DFT results

With B3LYP, we obtain for Cs₂W₃O₉(TeO₃) (space group P6₃, hexagonal) an electronic permittivity of 3.70.
With RPBE, we obtain for perovskite praseodymium scandium oxide an electronic permittivity of 4.89.
Calculations on Bi2O2Se (space group I4/mmm) with RPBE yield an electronic permittivity of 12.5. Experiment gives it an electronic permittivity of 13.3 (single crystal, in the basal plane, infrared reflectivity fit).
Calculations on alpha-SnS (space group Pnma) with DFT (PBEsol) yield an electronic permittivity of 18.3. When it is measured, the electronic permittivity is 14 (single crystal, along c, 300 K, oscillator fit to polarised far-infrared reflectivity).
Calculations on cubic perovskite potassium zinc trifluoride (r2SCAN-optimized structure) with r2SCAN with independent particles and G0W0's gap yield an electronic permittivity of 2.06. Measurements on it find an electronic permittivity of 2.34 (cubic perovskite).
With B3LYP, we obtain for CsCl-type thallous bromide (space group Pm-3m, cubic) an electronic permittivity of 4.65. When TlBr (Pm-3m) is measured, the electronic permittivity is 5.41 (CsCl type).
With HSE06 hybrid DFT, we obtain for geikielite (magnesium titanium trioxide) an electronic permittivity of 4.10.
With r2SCAN meta-GGA, we obtain for SrGeO3 (space group Pm-3m) (on the r2SCAN+D4 structure) an electronic permittivity of 4.25.
Calculations on rhombohedral lithium metaniobate (space group R3c, rhombohedral) with r2SCAN meta-GGA yield an electronic permittivity of 4.88. Experimentally, it has an electronic permittivity of 4.5 (single crystal, at 1060 nm, square of refractive index at 1.06 um).
Calculations on monoclinic bismuth manganese trioxide (space group C2/c, monoclinic) with PBE+U yield an electronic permittivity of 9.96.
With r2SCAN0, we obtain for NaCl-type strontium monoxide an electronic permittivity of 3.23. Measurements on it find an electronic permittivity of 3.46.
With r2SCAN+rVV10 with independent particles and G0W0's gap, we obtain for BiSbTeSe₂ (space group R3m, rhombohedral) (lattice parameters and atomic positions from r2SCAN+rVV10) an electronic permittivity of 22.2. When BiSbTeSe2 (alloy, R-3m) is measured, the electronic permittivity is 35 (in the basal plane, infrared reflectance and interference fringes).
Calculations on CdIn₂S₄ (cadmium thioindate) (space group Fd-3m, cubic) with BLYP yield an electronic permittivity of 7.85. Measurements on it find an electronic permittivity of 6.5.
Calculations on AgI (space group F-43m) (on the r2SCAN+rVV10 structure) with r2SCAN with spin-orbit coupling, by independent particles and with the shift to HSE06's gap yield an electronic permittivity of 4.63. Experimentally, it has an electronic permittivity of 4.72 (zinc blende).
Calculations on tetragonal scheelite bismuth orthovanadate with r2SCAN0 yield an electronic permittivity of 5.62.
With r2SCAN0, we obtain for corundum-type Mg₄Ta₂O₉ an electronic permittivity of 3.34.
With HSEsol, we obtain for CaF₂ (calcium difluoride) (space group Fm-3m, cubic) an electronic permittivity of 2.15. Measurements on it find an electronic permittivity of 2.05 (fluorite, 300 K, FT-IR reflectivity and transmittance with Lorentz fit).
Calculations on LaPO₄ (lanthanum(III) phosphate) (space group P2₁/c, monoclinic) (r2SCAN-optimized structure) with r2SCAN with independent particles and HSE06's gap yield an electronic permittivity of 3.03.
Calculations on hambergite (Be₂(BO₃)(OH)) with RPBE yield an electronic permittivity of 2.55.
With HSE06 hybrid DFT, we obtain for columbite-type calcium metaniobate (r2SCAN-optimized structure) (remark: on the structure from r²SCAN) an electronic permittivity of 4.12.
Calculations on K₂Mo₃O₁₀ (dipotassium trimolybdate) (space group C2/c, monoclinic) with RPBE (remark: it relaxed far from the starting structure) yield an electronic permittivity of 2.84.
With revPBE, we obtain for olivine lithium magnesium orthophosphate an electronic permittivity of 2.65.
With r2SCAN+D3, we obtain for diamond-cubic germanium (space group Fd-3m, cubic) an electronic permittivity of 16.9. When it is measured, the electronic permittivity is 15.8.
With PBE0, we obtain for CaGa₂O₄ (monocalcium gallate) (space group Pna2₁, orthorhombic) an electronic permittivity of 3.11.
With PBE0, we obtain for B₄C (tetraboron carbide) (space group Cm, monoclinic) an electronic permittivity of 6.42.
Calculations on Sr(NO3)2 (space group Pa-3) (on the r2SCAN+D4 structure) with r2SCAN meta-GGA yield an electronic permittivity of 2.49. In the lab, it shows an electronic permittivity of 2.46.
Calculations on rock-salt rubidium chloride (space group Fm-3m, cubic) with r2SCANh yield an electronic permittivity of 2.21. Experimentally, RbCl (Fm-3m) has an electronic permittivity of 2.19 (rock-salt, square of optical refractive index).
Calculations on perovskite YFO (structure relaxed with r2SCAN+D3) with HSE06 hybrid DFT (remark: on the structure from r²SCAN+D3) yield an electronic permittivity of 4.96.
With B3LYP, we obtain for BIBO (BIBO) (remark: it relaxed far from the starting structure) an electronic permittivity of 3.04. As measured, it has an electronic permittivity of 3.3 (monoclinic, single crystal, along c, 300 K, polarized IR reflectivity).
With r2SCAN with independent particles and r2SCAN's gap, we obtain for LiGdF4 (space group I41/a) (on the r2SCAN structure) an electronic permittivity of 2.43.
Calculations on phenakite (beryllium orthosilicate) with RPBE yield an electronic permittivity of 2.86.
Calculations on trirutile cobalt(II) tantalate with revPBE yield an electronic permittivity of 6.48.